First-principles data

Formula	Symmetry	Case	Theory	Calculated band gap Eg [eV]	lab value
Ga2AlSn6N3	#12	-	HSE	0.00	-
BaSiV2O8	#164	-	r²SCAN	3.29	-
MoPt3	Pmmm	-	MS-B86bl	0.00	-
Bi4Sc2Ba3	#12	under biaxial strain of -0.75% in the (100) plane	HSE	0.79	-
N	#194	under biaxial strain of +2% in the (0001) plane	HSE06+D3	9.26	N2 (Pa-3): optical gap 8.5 eV (film, 6 K, VUV absorption)
Se	R-3m	at 4 GPa	r2SCAN+D4	0.00	Se (grey selenium) at ambient pressure: band gap 1.8 eV (300 K)
YLaO3	#74	under biaxial strain of +2% in the (100) plane	WC	3.42	-
WPtNi2Ge2	P4mm	-	HSE	0.00	-
Sn2Cd2Se3Te	#99	-	TASK	0.00	-
SnGeO4	Cmmm	+2.4% biaxial strain in the (100) plane	sX-LDA	2.39	-
SnCdZn2O4	#44	-	r²SCAN	1.00	-
TaNb2TiSi4	#25	-	BEEF-vdW	0.00	-
MoV2O8	#35	under biaxial strain of +1% in the (010) plane	r²SCAN	1.15	-
C6H7N3OS	P21/c	at 1 GPa	HSE06+D3	3.32	-
SrGe2I6	#12	under biaxial strain of -1% in the (001) plane	B3LYP	3.37	-
Sc3Zn4	I4/mmm	-	HSE03	0.00	-
Ga2AlN2P	#156	-	M06-SX	0.00	-
SnSrN2O8	#12	-	HSE	4.80	-
AgCo2Hf2	#127	-	PBEsol+DMFT	0.00	-
monoclinic Gd2O3	C2/m	-	HSE	5.16	optical gap 5.1 eV (roughly, at an unstated temperature, by electron energy-loss spectroscopy, on a thinned polycrystal)
Ga2SeS	#160	biaxially strained by +2% in the (0001) plane, cell otherwise fixed	HSE06@PBE	1.64	-
C14H4Se12	#2	at the lattice parameters of C14H4S12	GW (G0W0@r2SCAN)	1.64	-
SnAlCu6	#187	at the lattice parameters of Cu6InSn	DFT-LDA	0.00	-
V2Pt3S4Se6	P3m1	+1.5% biaxial strain in the (0001) plane	HSE06+D3(BJ)	0.00	-